Computed values

| Compound | Space group | Theory | Volume [Å³/atom] | experimental value |
|---|---|---|---|---|
| Ni₂CaO₄ | Pnma, no. 62 | r²SCAN | 10 | - |
| Mg₂La₃N₄ | R3̄m, no. 166 | r2SCAN+rVV10 | 16 | - |
| Sn₄In₄Ca | I4/mmm, no. 139 | r²SCAN | 27 | - |
| Bi2Te3 | R-3m | HSE06+D3 | 32 | volume 33.95 Å³/atom (diffraction) |
| ZnLu₂BaO₅ | Pnma, no. 62 | r²SCAN | 13 | - |
| MoNb₄Si₂P | I4/mcm, no. 140 | r²SCAN | 15 | - |
| Al₅Zr₂Si | P4/mmm, no. 123 | r²SCAN | 17 | - |
| Ti₄MnPb₅O₁₅ | P4, no. 75 | r²SCAN | 13 | - |
| InY₄S₃ | Pm3̄m, no. 221 | r²SCAN | 24 | - |
| AlGaAg₂Te₄ | I4̄2m, no. 121 | r²SCAN | 31 | - |
| rhombohedral GeSe | - | r2SCAN+rVV10 | 23 | GeSe (Pnma): volume 22.57 Å³/atom (diffraction) |
| spinel Mg₂GeO₄ | - | HSE06 | 10 | volume 10.01 Å³/atom (diffraction) |
| Sn₂LaBaO₆ | R32, no. 155 | r2SCAN+rVV10 | 14 | - |
| Zn₄SbAsI₂ | I4̄2m, no. 121 | r2SCAN+rVV10 | 28 | - |
| TiAlScO₅ | Pnma, no. 62 | r²SCAN | 11 | - |
| C49 HfSi₂ | - | r2SCAN+D4 | 16 | volume 16.23 Å³/atom (diffraction) |